Simulation summary

1. Rb$_2$MnGeS$_4$ (Fddd): HSE06 hybrid DFT calculated band gap 3.12 eV
2. Y4AgSe2S (P2/m): r2SCAN meta-GGA calculated band gap 0.00 eV
3. Sr$_2$ZnTeO$_6$ (C2/m): GW (G₀W₀@r2SCAN) calculated band gap 4.11 eV; vs measured: band gap = 4.14 eV (powder, 298 K, diffuse reflectance)
4. Ba$_2$RuOsO$_6$ (R$\bar{3}$m): HSE06 hybrid DFT calculated band gap 1.01 eV
5. C$_{16}$H$_{12}$FeN$_6$S$_4$ (P2$_1$/c): HSE06 hybrid DFT calculated band gap 0.59 eV
6. Tl$_2$FeBr$_2$F$_2$ (C2/m): HSE06 hybrid DFT calculated band gap 3.45 eV
7. NaLiPb2Cl6 (R3): HSE06 hybrid DFT calculated band gap 4.91 eV
8. TiNbO$_4$ (P$\bar{1}$): HSE06 hybrid DFT calculated band gap 1.94 eV
9. Ce2AlVO6 (P21/c): HSE06 hybrid DFT calculated band gap 2.68 eV
10. K2Cr2SiSe6 (C2/m): HSE06 hybrid DFT calculated band gap 2.01 eV
11. NaAlMo2O8 (C2/c): r2SCAN meta-GGA calculated band gap 4.24 eV; vs measured: optical gap = 4.5 eV (monoclinic, ceramic, diffuse reflectance)
12. Mn$_5$Te$_8$ (P$\bar{3}$m1): HSE06 hybrid DFT calculated band gap 0.00 eV